Computed values

In<sub>3</sub>GaP<sub>2</sub>Sb<sub>2</sub> (P1, No. 1), As<sub>Sb</sub> center (site 2 of 2), 1 out of 8 by DFT-HSE06 -> computed widest gap near the Fermi level 0.234 eV, computed gap between filled and empty levels 0.234 eV
Mg<sub>5</sub>AgIn<sub>4</sub>(110) surface (P4/mmm, No. 123), 6.9 Å thick film by DFT (LDA) -> work function 3.86 eV
Cu<sub>3</sub>AsS<sub>4</sub> (P-43m, No. 215) by DFT-r2SCAN -> density of states within about 0.4 eV of the Fermi level 0.342 states/eV per atom
CaCu<sub>2</sub>Sb<sub>2</sub>O<sub>4</sub>Se<sub>2</sub> (I4/mmm, No. 139), neutral Se<sub>i</sub> center, 44-atom simulation cell, with respect to the elemental phases by HSE06+D3(BJ) (remark: doubtful: it includes the strain energy of another functional's geometry) -> formation energy 0.65 eV
CuGe2As3 (Imm2), (100) surface, 4.0 Å film by DFT-HSE06 -> ionization energy 5.12 eV
Y<sub>3</sub>C<sub>2</sub>(11-20) surface (P-3m1, No. 164), 5.4 Å thick film by DFT-r2SCAN -> surface energy 1.66 J/m2
NaAg<sub>3</sub>ZrS<sub>4</sub> (P-43m, No. 215) by GAM -> static dielectric constant 8.6
Sn<sub>5</sub>Ge<sub>9</sub> (Imm2, No. 44), Sb<sub>Sn</sub> center (site 3 of 5), 1 out of 10 by r2SCAN+SOC -> density of states within about 0.4 eV of the Fermi level 0.175 states/eV per atom
BaAuGa(001) surface (P2<sub>1</sub>3, No. 198), 13.8 Å thick film by HISS (remark: doubtful: it includes the strain energy of another functional's geometry) -> surface energy 0.75 J/m2
BaAgF5 (P-1), neutral F vacancy (site 2 of 5), 28-atom cell by DFT-HSE06 -> computed widest gap near the Fermi level 3.726 eV, computed gap between filled and empty levels 2.277 eV, net spin moment of the cell 1 μB, largest spin moment on one atom 0.591 μB
CaZn<sub>7</sub>O<sub>8</sub> (P3m1, No. 156), Hg<sub>Zn</sub> center (site 3 of 3), x_Hg = 7.14% by DFT-HSE06 -> computed widest gap near the Fermi level 2.139 eV, computed gap between filled and empty levels 2.139 eV
RbSb (P2<sub>1</sub>/c, No. 14), Bi<sub>Sb</sub> center (8-fold site), 1 out of 16 by DFT-PBEsol -> substitution energy 0.17 eV
Ca<sub>3</sub>LaTi<sub>4</sub>O<sub>12</sub> (Pm, No. 6), N<sub>O</sub> center (site 4 of 8), 1 out of 24 by DFT-HSE06 -> density of states within about 0.4 eV of the Fermi level 0.138 states/eV per atom
In<sub>5</sub>GaP<sub>5</sub>Sb (Pmm2, No. 25), Se<sub>P</sub> center (site 3 of 5), 1 out of 20 by DFT-r2SCAN -> computed widest gap near the Fermi level 0.239 eV, computed gap between filled and empty levels 0.000 eV
AgGaP2Se6 (P-31c), sheet, 1 layer by optPBE-vdW -> cleavage energy 0.29 J/m2
SrCuCrAs<sub>2</sub>(100) surface (I-4m2, No. 119), 6.0 Å thick film by r2SCAN+rVV10 -> computed band gap 0.00 eV
CaY5Se6 (C2/m) by PET-OMat-S (machine-learned potential) -> volume 24.2 Å³/atom
Ti<sub>3</sub>Cu<sub>6</sub>Al (Amm2, No. 38) by DFT-PBEsol -> lattice constant a 4.242 Å, lattice constant b 4.246 Å, lattice constant c 14.59 Å
MgPt<sub>8</sub>(110) surface (I4/mmm, No. 139), 11.7 Å thick film by DFT-HSE06 -> computed band gap 0.00 eV
LaScNi<sub>10</sub> (Pmmm, No. 47), neutral V<sub>Ni</sub> center (site 1 of 5), 24-atom supercell by WC -> density of states within about 0.4 eV of the Fermi level 1.287 states/eV per atom, spin polarisation near the Fermi level -26.54 %, net spin moment of the cell 4.686 μB, largest spin moment on one atom 0.326 μB
Li<sub>4</sub>Si<sub>2</sub>Se<sub>3</sub>S<sub>3</sub> (P1, No. 1) by PET-OMAD-S (machine-learned potential) -> transverse speed of sound in a polycrystal 2.147 km/s, elastic Debye temperature 260.7 K
LiTlCl4 (C2/m), sheet, 1 layer by DFT (LDA) -> electron affinity 5.65 eV
Ge<sub>3</sub>Si (P2<sub>1</sub>/m, No. 11), Ga<sub>Ge</sub> center (site 4 of 6), 1 out of 24 by vdW-DF2 -> computed gap between filled and empty levels 0.000 eV
Mn<sub>2</sub>Ga<sub>5</sub> (P4/mbm, No. 127) by DFT-PBEsol -> density of states within about 0.4 eV of the Fermi level 0.454 states/eV per atom, spin polarisation near the Fermi level -21.37 %, largest spin moment on one atom 2.077 μB; vs observed: ordered moment 1.777 μB (for Mn, neutron diffraction)